DFT results

r2SCAN meta-GGA run on BaIrSiP3 [Cmcm] finished: calculated bandgap = 0.00 eV
HSE06 hybrid DFT run on cadmium chloride hydroxide (Cd(OH)Cl) [P3m1, trigonal] finished: calculated bandgap = 3.96 eV
r2SCAN meta-GGA run on W₃Al₈ intermetallic [C2/m, monoclinic] finished: calculated bandgap = 0.00 eV
an optimally tuned hybrid with spin-orbit coupling run on barium cadmium phosphide BaCd₂P₂ [P-3m1, trigonal] finished: calculated bandgap = 1.41 eV [measured: band gap = 1.46 eV (powder, photoluminescence)]
DD-r²SCANH with spin-orbit coupling run on potassium gold telluride KAuTe [Pmma, orthorhombic] finished: calculated bandgap = 2.64 eV
r²SCAN+rVV10 run on HgZnAsO₄ [P-1, triclinic] finished: calculated bandgap = 2.61 eV
HSE06 hybrid DFT run on Tl₂HfAs₂O₆ [R-3m, rhombohedral] finished: calculated bandgap = 3.63 eV
r2SCAN meta-GGA run on MgAgAlSb2 [P-4m2] finished: calculated bandgap = 0.00 eV
r2SCAN meta-GGA run on CuRhO2 [P63/mmc] finished: calculated bandgap = 0.98 eV [measured: CuRhO2 (3-layer polytype, R-3m): band gap = 1.9 eV (powder, absorption edge in diffuse reflectance)]
HSE06 hybrid DFT run on Th(CN₂)₂ [I4/mmm, tetragonal] finished: calculated bandgap = 3.75 eV
r²SCAN+D4 run on α-mercury(II) iodide [P4₂/nmc, tetragonal] finished: calculated bandgap = 1.52 eV [measured: band gap = 2.13 eV (tetragonal, 298 K)]
HSE06 hybrid DFT run on tellurium dioxide (TeO₂) [P2₁/c, monoclinic] finished: calculated bandgap = 3.86 eV [measured: TeO2 (amorphous): optical gap = 3.79 eV (UV optical absorption)]
r²SCANh run on barium bismuth phosphide Ba₃BiP [P-6m2, hexagonal] finished: calculated bandgap = 1.17 eV
r2SCAN meta-GGA run on gadolinium rhenium hydride GdReH₄ [Cmcm, orthorhombic] finished: calculated bandgap = 0.36 eV
r2SCAN meta-GGA run on Lu3In2Ga7O18 [Cm] finished: calculated bandgap = 2.82 eV
HSE06 hybrid DFT run on barium hafnium chloride BaHfCl₆ [P-31c, trigonal] finished: calculated bandgap = 5.59 eV
r2SCAN meta-GGA run on Pd3InSnS2 [R-3m] finished: calculated bandgap = 0.00 eV
r²SCAN+rVV10 run on cesium silver aluminum arsenide Cs₂AgAlAs₂ [Ibam, orthorhombic] finished: calculated bandgap = 1.20 eV
r²SCAN+rVV10 run on Bi₂Te₂S [C2/m, monoclinic] finished: calculated bandgap = 0.89 eV [measured: Bi2Te2S (R-3m): band gap = 0.22 eV (polycrystal, from the Seebeck coefficient against temperature)]
an optimally tuned hybrid with spin-orbit coupling run on NaAuBr2 [Pmmn] finished: calculated bandgap = 5.24 eV
r²SCAN+rVV10 run on MgGe₂Sb₂S₂ [P-3m1, trigonal] finished: calculated bandgap = 0.58 eV
HSE06 hybrid DFT run on K₂Bi₂Ta₂WO₁₂ [Ama2, orthorhombic] finished: calculated bandgap = 3.41 eV
GW (G0W0 from r²SCAN) run on LiB13C2 [Imma] finished: calculated bandgap = 3.67 eV
r2SCAN meta-GGA run on magnesium nickel oxide MgNi₂O₄ [P2/m, monoclinic] finished: calculated bandgap = 0.74 eV
BEEF-vdW run on silver niobium molybdenum oxide AgNbMoO₆ [P-42₁m, tetragonal] finished: calculated bandgap = 2.02 eV
HSE06 hybrid DFT run on Ba₂BiSbO₆ [Fm-3m, cubic] finished: calculated bandgap = 2.75 eV
HSE06 hybrid DFT run on KTlTe3 [Cc] finished: calculated bandgap = 1.46 eV
HSE06 hybrid DFT run on BiRhO3 [R3c] finished: calculated bandgap = 1.96 eV [measured: BiRhO3 (Pnma): band gap = 1.3 eV (powder, diffuse reflectance)]
DD-r²SCANH with spin-orbit coupling run on KLiI2 [Pna21] finished: calculated bandgap = 6.07 eV
r2SCAN meta-GGA run on barium perrhenate (BaRe₂O₈) [I-4, tetragonal] finished: calculated bandgap = 4.48 eV
HSE06 hybrid DFT run on YP₂O₆F [Cmcm, orthorhombic] finished: calculated bandgap = 7.34 eV
HSE06 hybrid DFT run on lanthanum scandium selenide LaScSe₃ [Cmcm, orthorhombic] finished: calculated bandgap = 0.85 eV